Task: estimate the PBE result for MgAg2In [No. 225] (-4.5% axial strain in the [111] direction) (remark: doubtful: the k-mesh, or the interpolation on it, may be too coarse).
Answer: DOS near EF (about ±0.2 eV) 0.216 states/eV per atom and average band velocity magnitude at EF 13.39 10⁵ m/s

Q: What does SevenNet-0 (machine-learned potential) give for Ag3CuNi2Sn2 [P-4m2]?
A: The elastic stiffness constant C44 is 16.49 GPa, the isotropic Poisson ratio (VRH) is 0.432, the polycrystalline longitudinal elastic wave velocity vl is 3.586 km s⁻¹, the S-wave velocity of the polycrystalline material is 1.239 km s⁻¹ and the Debye characteristic temperature from elastic data is 165.7 K.

Task: estimate the PBE+D3(BJ) result for NbMo3S3Se2Te3 [No. 6] (+1.5% axial strain in the [100] direction).
Answer: cell length a 5.857 Å, lattice constant b 3.261 Å, c-axis length 13.12 Å, mass per unit volume 6.754 g/cc, mean NN distance 2.515 Å and min. Se–1NN distance 2.521 Å

Task: estimate the PBEsol result for Zr3HfO8 [No. 115] (biaxially strained by -2% in the (001) plane).
Answer: harmonic mean of the directional hole effective masses 1.134 m_e, strain energy Es 17.14 meV/atom and avg. in-plane stress (+ = tension) -12.37 GPa

Q: What does r2SCAN0 give for Mg2ZrTiO6 [I4mm]?
A: The calculated minimum vertical band gap is 5.566 eV.

Q: What does optB88-vdW give for CoAg [No. 156] (biaxially strained by -0.5% in the (0001) plane)?
A: The net spin moment is 0.81 Bohr magnetons per atom.

Task: estimate the r2SCAN result for SnSi5Ge5C [Pm] (+1% uniaxial strain along [100]).
Answer: DOS near EF (about ±0.4 eV) 0.085 states/eV per atom, strain energy Es 0.863 meV/atom and uniaxial stress σ (positive in tension) 1.407 GPa

Task: estimate the Stillinger-Weber (force field) result for Cd4S2SeTe [No. 156].
Answer: V/N 27.6 Å³ per atom

Q: What does BLYP give for HfSnO4 [R-3m]?
A: The calculated Eg is 2.37 eV.

Task: estimate the GW (G0W0@PBE) result for Li2SbVO6 [No. 148].
Answer: calculated minimum vertical band gap 3.222 eV

Task: estimate the GFN1-xTB (tight binding) result for ZrWS3Se [P3m1] (remark: doubtful: it relaxed to a cell whose proportions differ from the given one's by over 8%).
Answer: V/N 19.4 Å³ per atom

Task: estimate the PBE+U result for Eu5NiPb3 [No. 193].
Answer: net spin moment 3.94 Bohr magnetons per atom

Task: estimate the r2SCAN result for CdI2-type hafnium disulphide.
Answer: calculated minimum vertical band gap 2.148 eV

Task: estimate the HSE06@PBE result for Rb6ClBr5 [No. 12] (biaxially strained by -1% in the (100) plane).
Answer: calculated Eg 5.29 eV

Q: What does GW (G0W0@PBE) give for B3 calcium sulphide?
A: The calculated Eg is 5.08 eV.
Experiment gives CaS (Fm-3m) a band gap of 4.5 eV.

Q: What does PBE give for Ca3PCl3 perovskite ([110]–[001] shear strain: +3.6%)?
A: The calculated minimum vertical band gap is 1.981 eV.